PdSn2 (I4/mmm, no. 139), constrained to the Bi2Pd lattice | PBEsol | computed band-gap energy 0.00 eV [expt.: unstrained PdSn2 (I41/acd): band gap 0 eV (a metal, no gap)]
PdCu5Sn2 (Pm) | LAK | computed band-gap energy 0.00 eV